Computed values

Task: estimate the DFT-r2SCAN result for ordered FeGa₁.₅Al₂.₅ (P4/mmm).
Answer: volume 15.8 Å³/atom

Q: What does r²SCAN+rVV10 give for intermetallic ScAl₄Bi (I4/mmm)?
A: The volume is 20.7 Å³/atom.

Task: estimate the DFT-r2SCAN result for the magnesium tantalum nitride MgTa₂N₄ (P2/c).
Answer: volume 12.1 Å³/atom

Task: estimate the DFT-r2SCAN result for GaCr₆MgLiC₃ (P312).
Answer: volume 12.7 Å³/atom

Q: What does DFT-r2SCAN give for VTi₃MgLiN₆ (C2)?
A: The volume is 9.3 Å³/atom.

Q: What does DFT-r2SCAN give for Y5B2 (P-3m1)?
A: The volume is 27.2 Å³/atom.

Q: What does r²SCAN+rVV10 give for GaGePo (R3̄m)?
A: The volume is 29.1 Å³/atom.

Q: What does DFT-r2SCAN give for intermetallic Co₂Pd₃ (I4/mmm)?
A: The volume is 13.5 Å³/atom.

Task: estimate the DFT-r2SCAN result for the zirconium molybdenum oxide ZrMo₂O₅ (P1).
Answer: volume 11.9 Å³/atom

Q: What does r²SCAN+U give for the calcium cobalt iron oxide Ca₃Co₃Fe₂O₁₂ (I4₁/acd)?
A: The volume is 11.4 Å³/atom.

Q: What does DFT-r2SCAN give for intermetallic TiWSn₂ (P1̄)?
A: The volume is 20.4 Å³/atom.

Q: What does DFT-r2SCAN give for intermetallic Hf₂Ni₆Al₅ (Pm3̄)?
A: The volume is 13.3 Å³/atom.

Task: estimate the r²SCAN+rVV10 result for Au₂SbO₃ (Pnn2).
Answer: volume 15.2 Å³/atom

Task: estimate the DFT-r2SCAN result for the yttrium cobalt gallium oxide YCo₂GaO₅ (P6₃/mmc).
Answer: volume 12.2 Å³/atom

Q: What does DFT-r2SCAN give for the zirconium niobium molybdenum nitride ZrNbMoN₅ (P1̄)?
A: The volume is 13.3 Å³/atom.

Q: What does r²SCAN+rVV10 give for LiO3 (P42nm)?
A: The volume is 11.0 Å³/atom.
Measurements on LiO3 (Imm2) find a volume of 9.78 Å³/atom (diffraction).